We ran LDA on the (100) surface of monoclinic lithium molybdenum aluminum oxide (Li$_{3}$Mo$_{2}$AlO$_{6}$) (space group C2/m, monoclinic) (slab thickness = 13.5 Å) and found that its computed band gap is 0.00 eV.

When monoclinic LiMg$_{2}$Sn intermetallic (space group Cm, monoclinic) is calculated with LDA, the density of states within about 0.2 eV of the Fermi level is 0.330 states/eV per atom and the mean Fermi velocity is 8.967 10⁵ m/s.

We ran PBE on rhombohedral titanium chromium carbide (TiCrC$_{2}$) (space group R-3m, rhombohedral) (remark: doubtful) and found that its formation energy is -0.40 eV per atom.

We ran PBEsol+D3 on the neutral Cl self-interstitial (Cl$_{\mathrm{i}}$) in hexagonal BiTeCl (space group P6$_{3}$mc, hexagonal) ((0001) biaxial strain ε = +1.6% (indexed on the ordered crystal's axes), 24 atoms per cell) (remark: doubtful) and found that its net spin moment of the cell is 0.448 μB and its largest spin moment on one atom is 0.047 μB.

When the (100) surface of tetragonal CuLaOSe (space group P4/nmm, tetragonal) (slab thickness = 6.0 Å) is calculated with PBE+U+D3, the ionization energy is 3.37 eV.

We ran PET-MAD-S 1.6+D3(BJ) (machine-learned potential) on cubic ordered Na$_{0.75}$Li$_{0.25}$H (space group Pm-3m, cubic) and found that its volume is 11.9 Å³ per atom.

We ran PBEsol on the (001) surface of B1 YN (slab thickness = 7.3 Å) and found that its ionization energy is 3.22 eV.

We ran HSE06@PBE on the neutral F vacancy (VF) (next to 1 Sn) in trigonal Tl$_{4}$GeSnF$_{12}$ (space group P-3m1, trigonal) (36-atom simulation cell) and found that its computed widest gap near the Fermi level is 1.542 eV, its computed gap between filled and empty levels is 1.435 eV, its net spin moment of the cell is 1 μB and its largest spin moment on one atom is 0.260 μB.

When a neutral Na vacancy (20-fold site) in NaPt3B (space group P6/mmm) (30-atom cell) is calculated with PBE, the density of states within about 0.4 eV of the Fermi level is 0.308 states/eV per atom.

When the (110) surface of cubic TaTi intermetallic (space group Pm-3m, cubic) (slab thickness = 11.6 Å) is calculated with PBE, the surface energy is 1.94 J/m².

We ran PBEsol on the (010) surface of monoclinic ordered PtGe$_{0.5}$Si$_{0.5}$ (space group P2$_{1}$/m, monoclinic) (slab thickness = 7.3 Å) and found that its density of states within about 0.2 eV of the Fermi level is 0.380 states/eV per atom.

When cubic CsB$_{3}$H$_{3}$ (space group Fm-3m, cubic) is calculated with PBE+D3(BJ), the mean electronic relative permittivity is 2.832, the long-wavelength refractive index (mean over directions) is 1.683 and the birefringence (extraordinary less ordinary index) is 0.000.

We ran r²SCAN on a neutral Ti vacancy (next to 3 C and 3 N) in Ti3CN2 (space group P-3m1) (24-atom cell, from the pure elements) (remark: doubtful: it includes the strain energy of another functional's geometry) and found that its formation energy is 5.34 eV.

We ran PBE on rhombohedral TlAl intermetallic (space group R-3m, rhombohedral) and found that its density of states within about 0.4 eV of the Fermi level is 0.474 states/eV per atom.

We ran HSE06 on a (110)-oriented film of strontium telluride (SrTe) (t ≈ 9 Å, outermost Sr atoms replaced with Pb) and found that its computed smallest direct gap is 1.428 eV.

We ran PET-OMAD-S (machine-learned potential) on Hf incorporated on the Ta sublattice (HfTa) in orthorhombic TaAl$_{3}$ intermetallic (space group Cmmm, orthorhombic) (1-in-9 replacement) and found that its substitution energy is -0.33 eV.

When orthorhombic iron cobalt boride (FeCoB$_{2}$) (space group Pmn2$_{1}$, orthorhombic) is calculated with PBEsol, the density of states within about 0.2 eV of the Fermi level is 0.632 states/eV per atom, the spin polarisation near the Fermi level is -68.62 % and the largest spin moment on one atom is 1.109 μB.

We ran revPBE on a (001)-oriented film of Au$_{2}$Al intermetallic (t ≈ 9 Å, outermost Au atoms replaced with Hg) and found that its density of states within about 0.2 eV of the Fermi level is 0.387 states/eV per atom.

We ran PET-OMat-S (machine-learned potential) on the (11-20) surface of trigonal CuSi$_{2}$P$_{3}$ (space group P3m1, trigonal) (slab thickness = 7.5 Å) and found that its surface energy is 0.52 J/m².

We ran HSE06@PBE on an ultrathin sheet of GeSb$_{2}$Se$_{4}$ (remark: doubtful: the step to a band edge, which was taken from another method's bands, may not hold here) and found that its ionization energy is 5.04 eV.

We ran optB88-vdW on a neutral Al-on-P antisite (4-fold site) in AlB4N3P2 (space group Cm) (30-atom cell) and found that its density of states within about 0.4 eV of the Fermi level is 0.039 states/eV per atom.

We ran PBE on the (010) surface of monoclinic ordered Mg$_{0.5}$Zn$_{0.5}$O (space group C2/m, monoclinic) (slab thickness = 6.0 Å) and found that its electron affinity is 3.96 eV.

When S substituting for N (site 3 of 4) in Ge3N4 (space group P31c) (1 in 16) is calculated with r²SCAN, the lattice constant a is 8.266 Å, the lattice constant c is 6.020 Å, the mean distance from the doped site to its 3 nearest neighbours is 2.344 Å and the change in volume per atom is 2.951 %.

When the (11-20) surface of rhombohedral CaCN$_{2}$ (space group R-3m, rhombohedral) (slab thickness = 7.4 Å) is calculated with PBE, the mean distance to the nearest neighbour is 1.520 Å, the distance between the film's outermost nuclei is 5.503 Å and the shortest distance between two atoms is 1.235 Å.

We ran PBEsol+D3(BJ) on monoclinic SnSSe (space group C2/m, monoclinic) (remark: doubtful) and found that its hole mass (harmonic mean over directions) is 0.709 m_e.

We ran PBE on NaCuCl2 (space group P3m1) and found that its shear modulus (Hill average) is 3.14 GPa, its Young's modulus (Hill average) is 9.07 GPa, its elastic constant C11 is 36.10 GPa, its elastic constant C12 is 23.43 GPa and its elastic constant C13 is 19.52 GPa.

We ran LDA on an ultrathin sheet of orthorhombic ordered GeTe$_{0.5}$Se$_{0.5}$ (space group Pmc2$_{1}$, orthorhombic) (2-layer-thick film) (remark: doubtful: the cells may differ in a second way, such as a distortion that only some of them made, so their differences needn't come from the stated change) and found that its ionization energy is 4.49 eV.

We ran SevenNet-l3i5 (machine-learned potential) on Ta incorporated on the Pt sublattice (TaPt) in a sheet of platinum telluride (PtTe$_{2}$) (1-in-12 replacement) and found that its substitution energy is 0.06 eV.

We ran revPBE on the (110) surface of chalcopyrite AlCuTe$_{2}$ (slab thickness = 6.5 Å) and found that its ionization energy is 4.87 eV.

When CaZrO3 (space group P3m1) is calculated with rigid-ion Morse (force field), the volume is 12.9 Å³ per atom. Measurements on CaZrO3 (Pm-3m) find a volume of 12.99 Å³/atom (diffraction).

We ran PET-OMat-S (machine-learned potential) on the (110) surface of pyrite-type NiS$_{2}$ (slab thickness = 5.9 Å) and found that its surface energy is 0.52 J/m².

We ran r²SCAN on neutral Mg on the Pd site (MgPd) in CsCl-type PdMg (space group Pm-3m, cubic) (32-atom simulation cell) and found that its mean outward shift of the defect site's first shell of neighbours is 0.105 Å and its largest shift of a host atom is 0.105 Å.